DFT results

KScSn2O6 in Pmm2, +1.5% biaxial strain in the (010) plane by DFT-PBE => calculated electronic band gap 1.3 eV
MgZn<sub>2</sub>O<sub>3</sub> in P-3m1, +4.5% (0001) biaxial strain by HSE06@PBE => calculated electronic band gap 3.3 eV [experiment: MgZn2O3 (alloy, P63mc): band gap 3.99 eV (film, optical transmission)]